Computed values

Ir7Pt [Cmmm], -2.4% biaxial strain in the (010) plane by vdW-DF-C09 → calculated band gap 0.00 eV
zinc-blende SnC by GW (G0W0@PBE) → calculated band gap 1.03 eV
LiCO2 [P2_1/c] by LDA → calculated band gap 3.22 eV
BaSrHf2O6 [P4/mmm], -3% biaxial strain in the (110) plane by LDA → calculated band gap 3.29 eV
InAlAsP [Pmm2], +1% uniaxial strain along [100] by GGA-PBE → calculated band gap 0.91 eV
Sr2HfSnO6 [I4/m], -3% biaxial strain in the (001) plane, other dimensions held by GGA-PBEsol → calculated band gap 4.79 eV
Ca2MgPbGe2 [I-4] by GGA-PBEsol → calculated band gap 0.00 eV
SnGeSeTe [Pmc2_1] by rev-vdW-DF2 → calculated band gap 0.20 eV
LiInO2 [Cmmm] by GGA-PBE → calculated band gap 1.40 eV [lab value: LiInO2 (I41/amd): optical gap 4.0 eV (from a Tauc plot, at an unstated temperature, by diffuse reflectance, on a powder)]
Ag2CuSn [P-6m2], at 12 GPa by PBEsol+D3+SOC → calculated band gap 0.00 eV
ordered AlSe0.5S0.5 [R3m], at 3 GPa by HSE06 → calculated band gap 1.64 eV
Ti2N2ClBr, freestanding sheet, on the lattice of Zr2N2ClBr by HSE06 → calculated band gap 2.18 eV
ordered W0.5Mo0.5Se2 [P-6m2] by B3LYP → calculated band gap 1.73 eV [lab value: W0.5Mo0.5Se2 (monolayer, P63/mmc): optical gap 1.57 eV (monolayer, 300 K, photoluminescence)]
Mg6WTeO12 [R-3] by HSE06@PBE → calculated band gap 5.12 eV
Ag2Cu3 [R-3m], +3.38% shear strain between [1-100] and [0001] by LDA → calculated band gap 0.00 eV
InGa2P3 [Cm], +0.75% uniaxial strain along [100] by HSE06@PBE → calculated band gap 1.92 eV
Ag3Ga3S2Se4, freestanding sheet by GGA-PBEsol → calculated band gap 0.00 eV
CuCrTe2 [P-3m1] by rSCAN → calculated band gap 0.00 eV
CoNi3Al4 [R3] by GGA-PBE → calculated band gap 0.00 eV
TaMoSTe3 [P3m1], -3.6% uniaxial strain along [1-100] by GGA-PBE → calculated band gap 0.00 eV
GaAl2PAs2 [P3m1] by GGA-PBE → calculated band gap 1.26 eV
MgCdGe2P4 [I-4], +2.4% biaxial strain in the (001) plane by RPBE → calculated band gap 0.94 eV
KAlSnO4 [P31c] by PBEsol+D3 → calculated band gap 2.73 eV
BaFeO3 [P6_3/mmc], +2.25% shear strain between [1-100] and [11-20] by GGA-PBEsol → calculated band gap 0.00 eV
Ba2LaAg5Te6 [C2/m] by GGA-PBEsol → calculated band gap 0.75 eV
cubic ZnTe by GGA-PBE → calculated band gap 1.23 eV [lab value: band gap 2.28 eV (zincblende, 300 K)]
Mn2SnTiO6 [R3] by LDA → calculated band gap 0.55 eV
InGa5N2As4 [Pm] by GGA-PBE → calculated band gap 0.00 eV
HfTiS4 [I-4m2], +0.5% biaxial strain in the (100) plane by HSEsol → calculated band gap 0.47 eV
WMoTe4 [P-6m2], at 4.5 GPa by LDA → calculated band gap 0.51 eV
VMnFe4 [P-6m2], +3% biaxial strain in the (0001) plane by WC (remark: doubtful) → calculated band gap 0.00 eV
ZrHf3O8 [Pmmm] by GGA-PBEsol → calculated band gap 3.66 eV